With SevenNet-l3i5 (machine-learned potential), we obtain for SnCuF6 (R-3, no. 148) a volume of 14.1 Å³/atom. Experiment gives SnCuF6 (R-3) a volume of 13.12 Å³/atom (diffraction).

With TPSS, we obtain for WC-type TaN a volume of 10.9 Å³/atom. When TaN (P-6m2) is measured, the volume is 10.78 Å³/atom (diffraction).

Calculations on GeSiO4 (P21) (-1.5% uniaxial strain along [100]) with SevenNet-l3i5 (machine-learned potential) yield a volume of 15.3 Å³/atom.

With MACE-MPA-0+D3(BJ) (machine-learned potential), we obtain for cubic RbPbI3 (Pm-3m) a volume of 50.0 Å³/atom.

Calculations on L12 NbZn3 (Pm-3m) with LAK yield a volume of 15.8 Å³/atom. In experiments on it, the volume is 15.22 Å³/atom (diffraction).

Calculations on Pd3AgCuIn (P-6m2) (at 2.5 GPa) with vdW-DF yield a volume of 17.0 Å³/atom.

Calculations on GaInPAs (R3m, no. 160) (ε_biax = -2.4% in the (0001) plane) with PET-MAD-S 1.6 (machine-learned potential) yield a volume of 23.4 Å³/atom.

Calculations on Mo3TiN4 (P-3m1, no. 164) (ε_biax = -2% in the (0001) plane) with LDA yield a volume of 9.2 Å³/atom.

With PBEsol, we obtain for GeSi3O8 (C2) (-1.2% biaxial strain in the (001) plane) a volume of 14.4 Å³/atom.

Calculations on AlGaPt10P2 (Pmmm, no. 47) with SevenNet-0 (machine-learned potential) yield a volume of 15.4 Å³/atom.

With LDA, we obtain for rock-salt InN a volume of 12.2 Å³/atom. In the lab, InN (P63mc) shows a volume of 15.39 Å³/atom (diffraction).

Calculations on ordered CdSe0.2Te0.8 (R3m, no. 160) (ε_biax = -1.2% in the (0001) plane) with PET-OMat-S (machine-learned potential) yield a volume of 34.5 Å³/atom.